* Mg4SiGe3N8 in P1: DFT-PBEsol volume per atom 11.5 Å³/atom
* LaBr2Cl in Pm: PET-OMat-S (machine-learned potential) volume per atom 30.5 Å³/atom
* Sc3BiO6 in R3: DFT-PBE volume per atom 12.9 Å³/atom
* K2PtCl6-type rubidium hexachlorotitanate: PET-OMAD-S (machine-learned potential) volume per atom 27.0 Å³/atom; vs experiment: volume = 27.13 Å³/atom (diffraction)
* ZrTiGe2Si2 in F222: DFT-PBE volume per atom 16.4 Å³/atom
* YSc3AlN5 in Imm2: SevenNet-l3i5+D3(BJ) (machine-learned potential) volume per atom 11.4 Å³/atom
* sphalerite-type cadmium selenide: PBEsol+D3(BJ) volume per atom 27.1 Å³/atom; vs experiment: CdSe (P63mc): volume = 28.05 Å³/atom (diffraction)
* Tl2SnF6 in P-3m1: DFT-PBE volume per atom 18.4 Å³/atom
* Bi2Sb4Se6Te3 in C2/m: DFT (LDA) volume per atom 27.9 Å³/atom
* antifluorite magnesium germanide in Fm-3m: DFT-r2SCAN volume per atom 21.4 Å³/atom
* Ba2ZrPbO6 in I4/m: r²SCAN+rVV10 volume per atom 15.1 Å³/atom
* titanium in Im-3m: DFT (LDA) volume per atom 15.9 Å³/atom; vs experiment: volume = 17.68 Å³/atom (298 K, diffraction)
* TaNbO5 in Cm: DFT-PBE volume per atom 14.2 Å³/atom
* rhombohedral indium zinc sulfide in R3m: rev-vdW-DF2 volume per atom 23.1 Å³/atom; vs experiment: volume = 22.65 Å³/atom (diffraction)
* HfSiC2 in P3m1: SevenNet-0 (machine-learned potential) volume per atom 12.9 Å³/atom
* ZrTa2C3 in P-3m1: DFT-r2SCAN volume per atom 11.7 Å³/atom
* pyrite-type copper disulfide: DFT-PBE volume per atom 16.4 Å³/atom; vs experiment: volume = 16.17 Å³/atom (diffraction)
* In2AlBSb4 in Pmm2: DFT-r2SCAN volume per atom 29.0 Å³/atom
* molybdenum(IV) sulfide in Cm: PET-MAD-S 1.6+D3(BJ) (machine-learned potential) volume per atom 17.8 Å³/atom; vs experiment: MoS2 (R3m): volume = 17.68 Å³/atom (diffraction)
* NaLiNb2Br12 in Pc: MACE-MPA-0+D3(BJ) (machine-learned potential) volume per atom 29.2 Å³/atom
* Na8TiSiO8 in P1: SevenNet-0 (machine-learned potential) volume per atom 13.9 Å³/atom
* Cd3ZnSe4 in Cm: PET-OMAD-S+D3(BJ) (machine-learned potential) volume per atom 25.8 Å³/atom
* Pb2TiSnO6 in P4mm: DFT-PBEsol volume per atom 13.0 Å³/atom
* FeRu in Fd-3m: PET-OMat-S (machine-learned potential) (remark: not the ground state) volume per atom 12.9 Å³/atom
* xenotime-type scandium arsenate: DFT-PBE volume per atom 12.0 Å³/atom
* Sb2SeSTe in Pm: r²SCAN+D4 volume per atom 28.1 Å³/atom
* AlIn3BP5 in Cm: vdW-DF-C09 volume per atom 21.5 Å³/atom
* bismuth telluride chloride in P63mc: PBE+D3(BJ) volume per atom 32.4 Å³/atom
* MgCdHgO3 in Cm: DFT (LDA) volume per atom 14.6 Å³/atom
* InGaAl2O6 in Cm: DFT (LDA) volume per atom 10.7 Å³/atom
* TiSTe in P3m1: PBE+D3(BJ) volume per atom 21.7 Å³/atom
* InGaAs2 in Amm2: PET-OMAD-S+D3(BJ) (machine-learned potential) volume per atom 24.6 Å³/atom